MS2 predicts that ordered Sn0.5Ge0.5O2(001) surface (I41/a) (10.7 Å film) has an electron affinity χ of 6.39 eV.

In the lab, bulk AlN (zincblende, F-43m) shows a band gap of 5.4 eV (indirect). HSE06@PBE gives zinc blende aluminum nitride(110) surface (6.2 Å film) a theoretical band-gap energy of 3.71 eV.

In experiments on In (I4/mmm), the mean surface energy is 0.674 J/m² (high temperature, near melting point). PW91 gives bct indium(001) surface (18.3 Å film) (remark: doubtful: it includes the strain energy of another functional's geometry) a surface formation energy of 0.38 J/m2.

rev-vdW-DF2 predicts that a sheet of WMo2S3Se3 (Cm) (1 layer) (remark: doubtful) has an ionization potential (IP) of 5.41 eV.

Measurements on LiO (P63/mmc) find an optical gap of 3.0 eV (powder, 295 K, UV/Vis diffuse reflectance). HSE06@PBE gives hexagonal lithium peroxide a theoretical band-gap energy of 4.22 eV.

PBE gives the (100) surface of PdNiGeSi (Pmn21) (6.7 Å film) a density of states N(E) averaged over approximately E_F ± 0.2 eV of 0.414 states/eV per atom.

RPBE+D3 predicts that hexagonal lithium antimonide has a formation energy from the elements of -0.63 eV/atom.

PET-MAD-S 1.6+D3(BJ) (machine-learned potential) predicts that InGa5As6 (Cm) has a V/N of 23.3 Å^3/atom.